formula; space group; case; theory; remark; result; lab value
cubic Sr2LaFeO6; Fm-3m; -; LAK; not the ground state; ΔH_f -2.63 eV per atom; -
tetragonal hafnium germanate; I4_1/a; ε_biax = +2.4% in the (001) plane, all other strains zero; AM05; -; "energy difference ΔE with respect to the unstrained lattice 20.94 meV/atom; mean in-plane stress (negative in compression) 12.85 GPa"; -
rhombohedral CdSnS3; R-3; -; LDA; -; electron effective mass m* 0.07 mₑ; -
YNiO3; R-3c; on the lattice of LaNiO3; PBEsol+SOC; -; "DOS within ~0.2 eV of E_F 0.342 states/eV per atom; maximum atom-resolved spin moment 0.485 Bohr magnetons; maximum absolute site-resolved orbital moment m_orb 0.045 Bohr magnetons"; unstrained YNiO3 (phase not stated): ordered moment = 0.7 μB (for Ni, Ni4+ site, contracted octahedra, neutron diffraction)
monoclinic PdTeSe; P2_1/c; +1.6% strain along the [010] axis, no transverse cell relaxation; r2SCAN+rVV10; -; "average nearest-neighbour interatomic distance 2.560 angstrom; shortest Se nearest-neighbour distance 2.388 angstrom; distance from Se to its farthest first-shell neighbor 2.948 angstrom"; -
triclinic CaMg3As2N6; P1; -; GGA-PBEsol; -; "⟨ε_∞⟩ 4.937; polarization-averaged long-wavelength refractive index 2.222"; -
monoclinic CdHgZn2S4; Cm; -1.5% [010] uniaxial strain; GGA-PBEsol; doubtful; low-frequency dielectric constant 11.5; -
cubic Cs2NaAlF6; Fm-3m; +2% biaxial strain in the (001) plane; HSE06+BSE; -; "E_b (lowest direct exciton) 1.358 eV; n(589 nm) with excitonic effects 1.550"; -
orthorhombic VMoN2; Amm2; -; GGA-PBEsol; -; ΔH_f -0.97 eV per atom; -
hexagonal TaTiSi; P-62m; at the lattice parameters of ZrTiSi; mBEEF; -; DOS within ~0.2 eV of E_F 0.785 states/eV per atom; -
marcasite FeS2; Pnnm; +1.5% biaxial strain in the (001) plane; PET-OMat-S (machine-learned potential); -; cell volume per atom 13.9 Å3/atom; unstrained FeS2 (Pnnm): volume = 13.61 Å³/atom (diffraction)
B19 MoRh; -; -; PBEsol+SOC; -; "DOS within ~0.2 eV of E_F 0.773 states/eV per atom; avg. Fermi velocity v_F 5.138 10⁵ m/s"; -
orthorhombic Sc3Hf2AlRh6; Immm; ε_biax = -1.2% in the (010) plane; r²SCAN; -; lowest q = 0 optical phonon frequency ν_opt (minus sign if imaginary) 91.05 cm-1; -
InAl3BN5; R3m; -; PET-OMat-S (machine-learned potential); without LO-TO splitting; highest optical phonon frequency at Γ 1103 cm-1; -
YOCl; R-3m; -; optPBE-vdW; -; cell volume per atom 19.8 Å3/atom; YOCl (P4/nmm): volume = 16.75 Å³/atom (diffraction)
tetragonal MnPbAl2; I4/mmm; -; PBEsol+DMFT; -; "maximum PM-phase persistent d-shell moment 3.342 Bohr magnetons; largest instantaneous d-electron local moment 3.514 Bohr magnetons"; -
rhombohedral MgZn4O5; R3m; -; r²SCAN; -; cell volume per atom 11.8 Å3/atom; -
Li2RaGeSe4; I-42m; -; r2SCAN+D3(BJ)-ATM; -; "lowest q = 0 optical phonon frequency ν_opt (minus sign if imaginary) 55.63 cm-1; ⟨ε_∞⟩ 5.094; polarization-averaged long-wavelength refractive index 2.257"; -
LuGa3Al2; P-3m1; -; MS2; -; ΔH_f -0.30 eV per atom; -
InAl3AsBi3; Amm2; -; LAK; doubtful: it includes the strain energy of another functional's geometry; ΔH_f -0.06 eV per atom; -
hexagonal BaAlInO4; P6_3; -; r²SCAN; doubtful: the cell and its end members may not have kept one structure; mixing energy relative to BaAl2O4 and BaIn2O4 in the P6322 structure -1.104 meV/atom; -
tetragonal Cs2HfCl4Br2; I4/mmm; -; r2SCAN+rVV10; -; ΔH_f -2.32 eV per atom; -
tetragonal KRbNa2S2; P4mm; -; SOGGA11; without LO-TO splitting; highest optical phonon frequency at Γ 227 cm-1; -
tetragonal NaLiIn2Se4; I-4; -; MS2; doubtful: it includes the strain energy of another functional's geometry; ΔH_f -0.88 eV per atom; -